Calculated properties

- Mn₂Co₃Al (Cmmm, No. 65), (100)-plane biaxial strain: +0.75%: PBEsol volume 11.2 Å³/atom
- Ta₂V₃ (Fmmm, No. 69): HSE06 formation energy 0.03 eV/atom
- La3CuGe3 (Imm2): PBEsol lowest optical phonon at the zone centre (negative if imaginary) 52.18 cm⁻¹
- BaTaNO₂ (P4mm, No. 99): mBJ electron effective mass 0.63 m_e
- TiVMoRuN₂ (C2, No. 5): vdW-DF-C09 density of states within about 0.4 eV of the Fermi level 0.646 states/eV per atom
- KInSTe (Cc, No. 9), with the lattice vectors of AgInSTe: HSE06 lowest optical phonon at the zone centre (negative if imaginary) 47.79 cm⁻¹
- HfTeHBr (Cm, No. 8): HSE06+D3 theoretical band gap 2.19 eV
- PbGe5Si2 (P3m1): GFN1-xTB (tight binding) theoretical band gap 0.00 eV
- Fe₆CoNi₃ (Amm2, No. 38): PET-OMat-S (machine-learned potential) volume 11.3 Å³/atom
- CdY4Se7 (Cm): r2SCAN transverse speed of sound in a polycrystal 2.338 km/s, elastic Debye temperature 263.7 K
- Mo2S2SeTe (P3m1): rVV10 (remark: without LO-TO splitting) highest zone-center phonon 356 cm-1
- zinc-blende aluminium nitride, under 8 GPa: r2SCAN volume 10.1 Å³/atom [expt.: AlN (P63mc) at ambient pressure: volume = 10.43 Å³/atom (diffraction)]